Crystal & Symmetry & System & experiment & Theory & Remark & Result \\
\hline
Sr$_{2}$TiMnO$_{6}$ & P4/mmm, No. 123 & -0.8% equibiaxial strain in (001) & - & SevenNet-l3i5 (machine-learned potential) & not the ground state & energy relative to the unstrained cell 1.204 meV/atom; mean in-plane stress, positive in tension -2.030 GPa \\
L10 NbIr & - & - & - & DFT-PBE & - & resistivity times mean free path, ρλ (in the basal plane) 5.730 10⁻¹⁶ Ω m²; resistivity times mean free path, ρλ (along c) 6.236 10⁻¹⁶ Ω m² \\
Ni$_{2}$FeClBr$_{5}$ & P3m1, No. 156 & - & - & rVV10 & - & net magnetic moment 0.89 μB/atom \\
Sr2AlNbO6 & P4/mmm & - & - & MACE-MPA-0 (machine-learned potential) & - & shear modulus (Hill average) 97.29 GPa; Young's modulus (Hill average) 242.2 GPa; elastic constant C11 316.9 GPa; elastic constant C12 94.00 GPa; elastic constant C13 95.06 GPa; elastic constant C33 235.2 GPa \\
SrAl$_{2}$Si$_{2}$ & P$\bar{3}$m1, No. 164 & - & - & PBE+D3 & - & volume 22.2 Å³/atom \\
SnSiGe2 & Pmm2 & at 3 GPa & - & DFT-PBE & without LO-TO splitting & highest zone-center phonon frequency 367 cm-1 \\
WMo5 & P4/mmm & -2.4% uniaxial strain along [001], other dimensions held & - & DFT (LDA) & - & density of states within about 0.2 eV of the Fermi level 0.572 states/eV per atom; energy relative to the unstrained cell 15.37 meV/atom; uniaxial stress, positive in tension -13.76 GPa \\
Ta2O5 & Cmmm & +2% uniaxial strain along [010] & unstrained Ta2O5 (Pmmm): volume = 12.73 Å³/atom (diffraction) & PET-OMAD-S (machine-learned potential) & - & volume 13.9 Å³/atom \\
MgH4O2Cl2 & C2/m & +3.38% shear strain between [001] and [010] & - & DFT-PBE & - & computed band gap 5.33 eV \\
Mo2SeTe3 & P3m1 & -3% uniaxial strain along [0001], other dimensions held & - & rev-vdW-DF2 & - & energy relative to the unstrained cell 4.293 meV/atom; uniaxial stress, positive in tension -1.954 GPa \\
α-Sc & - & - & - & DFT (LDA) & - & lowest optical phonon at the zone centre (negative if imaginary) 133.8 cm⁻¹ \\
FeCoPd2 & I-4m2 & - & - & MACE-MPA-0 (machine-learned potential) & - & lowest optical phonon at the zone centre (negative if imaginary) 130.5 cm⁻¹ \\
SnSSe & - & 2D form & - & DFT-r2SCAN & doubtful & ionization energy 6.16 eV \\
MgCuAl$_{4}$O$_{8}$ & F$\bar{4}$3m, No. 216 & - & - & SevenNet-l3i5 (machine-learned potential) & - & shear modulus (Hill average) 69.06 GPa; Young's modulus (Hill average) 185.2 GPa; elastic constant C11 245.8 GPa; elastic constant C12 167.4 GPa; elastic constant C44 101.0 GPa; Poisson's ratio (Hill average) 0.341 \\
Ruddlesden-Popper Sr$_{2}$MnO$_{4}$ & - & -0.8% equibiaxial strain in (001) & unstrained Sr2MnO4 (K2NiF4 type, I4/mmm): ordered moment = 2.42 μB (for Mn, along c, neutron diffraction) & DFT-PBE & - & largest spin moment on one atom 2.571 μB; energy relative to the unstrained cell 1.485 meV/atom; mean in-plane stress, positive in tension -2.097 GPa \\
spinel GeFe$_{2}$O$_{4}$ & - & +2.4% equibiaxial strain in (110) & - & DFT-PBEsol & - & net magnetic moment 1.14 μB/atom \\